First-principles data

HSE03 run on PZT 50/50 (P4mm) finished: computed bandgap = 3.5 eV
r2SCAN meta-GGA run on NiFeSi2 (P2_1), uniaxial strain ∥ [100]: +1% finished: computed bandgap = 0.0 eV
B3PW91 run on Al4Te2SeS (P3m1), biaxially strained by -3% in the (0001) plane finished: computed bandgap = 1.5 eV
DFT (PBEsol) run on PtSnS4, two-dimensional (2D) nanosheet, uniaxial strain of +2% parallel to the shortest primitive vector finished: computed bandgap = 1.3 eV
HSE06@PBE run on arsenic(III) sulfide, two-dimensional (2D) nanosheet finished: computed bandgap = 2.8 eV
HSEsol run on CdMg4O5 (I4/m) finished: computed bandgap = 3.7 eV
GFN1-xTB (tight binding) run on PbSi7 (Pm), cell parameters taken from GeSi7 finished: computed bandgap = 0.0 eV
HSE06 hybrid DFT run on Pb8S3Se5 (Pm), +1.6% biaxial (001) strain at constant perpendicular cell length finished: computed bandgap = 1.0 eV
optB88-vdW run on pre-perovskite PbTiO3 (I4/m), -1% uniaxial strain along [110] finished: computed bandgap = 2.3 eV
HSE06@PBE run on tetragonal rutile stannic oxide, uniaxial strain ∥ [001]: -1.5% finished: computed bandgap = 2.5 eV; vs measured: SnO2 (P42/mnm): band gap = 3.5 eV (n-type electrode)
RPBE run on NiAl2 (Immm), -1.6% biaxial strain in the (001) plane finished: computed bandgap = 0.0 eV
GW (G0W0@PBEsol) run on carbon (Fd-3m) finished: computed bandgap = 5.5 eV; vs measured: band gap = 5.5 eV (diamond)